First-principles data

1. Ba2HfReN5 (Pnma): r2SCAN energy of formation -1.20 eV/atom
2. CsBi5Co6O17 (C2): r²SCAN+rVV10 energy of formation -1.23 eV/atom
3. RuNbO5 (P-1): HSE06+D3 energy of formation -1.72 eV/atom
4. KFeO2 (potassium ferrite) (Fdd2): r2SCAN energy of formation -1.71 eV/atom; vs measured: KFeO2 (Pbca): formation enthalpy = -691 kJ/mol (298 K, thermochemical tables)
5. CrGa (R-3m): r2SCAN energy of formation -0.02 eV/atom
6. CsRb2TlAt4 (R-3m): r²SCAN+rVV10 energy of formation -1.28 eV/atom
7. MgScGaHfO6 (R3), NM calculation: r2SCAN energy of formation -3.17 eV/atom
8. SrRu2SiBi2 (P2_1/m): r2SCAN energy of formation -0.48 eV/atom
9. Fe3SiC (Cmcm): PBEsol energy of formation -0.23 eV/atom
10. Nb2SiO4 (Fd-3m): r2SCAN energy of formation -2.31 eV/atom
11. Li11FeCr2Ti4O18 (C2/m): r²SCAN+U energy of formation -2.65 eV/atom
12. Ag2ZnSiO4 (Pc), NM calculation: r2SCAN energy of formation -1.60 eV/atom
13. GeSe2 (Pna21): r²SCAN+rVV10 energy of formation -0.28 eV/atom; vs measured: GeSe2 (P21/c): formation enthalpy = -102 kJ/mol (by combustion calorimetry in fluorine)
14. Ba2RuO6 (Fm-3m): r2SCAN energy of formation -1.81 eV/atom
15. LaCo2Cu3 (P6/mmm): r2SCAN energy of formation -0.08 eV/atom
16. ScFe3Rh4 (Im-3m): r2SCAN energy of formation -0.42 eV/atom
17. Na2IrO4 (Pbca): HSE06 energy of formation -1.01 eV/atom
18. Zr3V3C (Fd-3m): PBEsol energy of formation -0.22 eV/atom
19. CmFe3Si2 (P6/mmm): r2SCAN energy of formation -0.36 eV/atom
20. Ti3Mo2C3N2 (R-3m): r2SCAN energy of formation -0.95 eV/atom
21. B1 zirconium nitride: r2SCAN energy of formation -1.94 eV/atom; vs measured: formation enthalpy = -87 kcal/mol (298 K)
22. Ti2Ni4P3 (Amm2): r²SCAN+rVV10 energy of formation -0.93 eV/atom
23. Sr3PbPo3Te (Pm-3m): r²SCAN+rVV10 energy of formation -1.47 eV/atom
24. AlHTe (P2_1/c): r²SCAN+rVV10 energy of formation -0.30 eV/atom
25. KMgZnSbTe (Pnma): HSE06+D3 energy of formation -0.67 eV/atom
26. MnGa2Si3 (Cmcm): r2SCAN energy of formation 0.23 eV/atom
27. Ca4Ni10H13 (P4/nmm): r2SCAN energy of formation -0.35 eV/atom
28. AgGeSiTe4 (P1): r²SCAN+rVV10 energy of formation -0.03 eV/atom
29. CoTa2O7 (C2/m): r²SCAN+U+rVV10 energy of formation -2.45 eV/atom
30. InW3O9 (P6mm), NM calculation: r2SCAN energy of formation -2.16 eV/atom
31. ScWP2 (P-1): r²SCAN+rVV10 energy of formation -0.92 eV/atom
32. TiCoZnSb2 (Aem2): r²SCAN+rVV10 energy of formation -0.37 eV/atom